EAM (force field) predicts that TiW [Cmmm] (ε_[001] = +2.4%, uniaxial) (remark: without LO-TO splitting) has a maximum zone-center phonon frequency (no LO-TO splitting) of 264 cm⁻¹. optB88-vdW predicts that ReSSe [P63mc] has an average volume per atom of 19.5 Å³ per atom. RPBE predicts that Mg2TiGeO6 [R3] (+3.6% biaxial strain in the (0001) plane, other dimensions held) (remark: doubtful) has a directional harmonic mean hole mass ⟨1/mh*⟩⁻¹ of 1.246 mₑ. In the lab, V2O3 (R-3c) shows a volume of 9.86 Å³/atom (diffraction). PBEsol gives V2O3 [R-3m] an average volume per atom of 18.1 Å³ per atom. PBEsol gives WMoN2 [P63/mmc] an average volume per atom of 9.9 Å³ per atom. RPBE predicts that BaPbTi2O6 [P4/mmm] (using the SrPbTi2O6 cell parameters) has a calculated smallest direct gap of 1.484 eV. r²SCAN predicts that CrMoN2 [P63/mmc] (+1.2% biaxial strain parallel to (0001)) has an electronic DOS in a window of about ±0.2 eV centered on the Fermi energy of 0.649 states/eV per atom, an E(ε) − E(0) of 4.950 meV atom⁻¹ and an average in-plane stress (tensile positive) of 7.449 GPa. PBEsol predicts that BeS2 [Cccm] has a length of lattice vector a of 5.390 Å, a length of lattice vector b of 7.484 Å, a unit-cell parameter c of 6.135 Å, a mass per unit volume of 1.963 g/cc, a mean nearest-neighbour distance of 2.082 Å and a minimum first-shell coordination distance d_min of S of 2.082 Å. PBEsol gives a sheet of ZrAsBr (-1.2% uniaxial strain in its plane, at right angles to a shortest lattice vector) a calculated smallest direct gap of 1.637 eV. r²SCAN predicts that Ta5MoN6 [P-6m2] (+2.4% (0001) biaxial strain, out-of-plane dimension fixed) has a mean nearest-neighbour distance of 2.250 Å, a minimum first-shell coordination distance d_min of Mo of 2.239 Å and a maximum first-shell bond length around molybdenum of 2.239 Å. r2SCAN+rVV10 predicts that Co3Sn3Si [Cm] has an electronic DOS in a window of about ±0.2 eV centered on the Fermi energy of 0.534 states/eV per atom. GLLB-SC predicts that B3NP2 [Imm2] (+3% biaxial strain parallel to (100)) (remark: doubtful) has an electron effective mass m* of 0.37 mₑ. r²SCAN gives BaSrHfTiO6 [Pmmm] (+2% (100) biaxial strain, out-of-plane dimension fixed) (remark: doubtful) a directional harmonic mean hole mass ⟨1/mh*⟩⁻¹ of 1.362 mₑ. PBE gives LaYAl2O6 [Imm2] (remark: doubtful: it includes the strain energy of another functional's geometry) a formation energy of -3.30 eV atom⁻¹. PBEsol predicts that SnSi4C5 [R3m] (ε_[11-20] = +3%, uniaxial) has a directional harmonic mean hole mass ⟨1/mh*⟩⁻¹ of 0.595 mₑ, an E(ε) − E(0) of 11.66 meV atom⁻¹ and a tension-positive uniaxial stress of 10.77 GPa. GLLB-SC predicts that K2PtC2 [P-3m1] (remark: doubtful) has a directional harmonic mean hole mass ⟨1/mh*⟩⁻¹ of 0.588 mₑ. PBE+U predicts that Tl4TiCrO6 [C2/c] has a largest single-site spin moment (m_max) of 2.980 μB. PBE+D3 predicts that Cs2SnBrI5 [I4mm] (+2.4% (001) biaxial strain, out-of-plane dimension fixed) has an E(ε) − E(0) of 4.298 meV atom⁻¹ and an average in-plane stress (tensile positive) of 0.573 GPa. PBE+D3(BJ) gives Zn2SeTe [Cm] a total energy with respect to the P3m1-ordered phase of -5.178 meV atom⁻¹. r²SCAN predicts that a nanosheet of Hf4TiSe10 has an electron affinity (EA) of 5.34 eV. LDA gives cubic SrVO3 [Pm-3m] (remark: doubtful) a largest single-site spin moment (m_max) of 0.113 μB. PET-OMat-S (machine-learned potential) gives PdPtGeSi [Pm] an average volume per atom of 16.0 Å³ per atom. MACE-MPA-0 (machine-learned potential) gives Hf2ZrNb2N5 [R-3m] (-1% biaxial strain in the (0001) plane) an E(ε) − E(0) of 2.397 meV atom⁻¹ and an average in-plane stress (tensile positive) of -3.377 GPa. LDA+U predicts that Ba2ZrTiO6 [Amm2] (+0.5% uniaxial strain along [100]) has a directional harmonic mean hole mass ⟨1/mh*⟩⁻¹ of 1.341 mₑ.